First-principles data

Calculations on β-Pb<sub>3</sub>P<sub>2</sub>O<sub>8</sub> [R-3m] with r2SCAN meta-GGA yield a volume of 14 Å³/atom. Experiment gives Pb3P2O8 (C2/c) a volume of 13.91 Å³/atom (298 K, diffraction).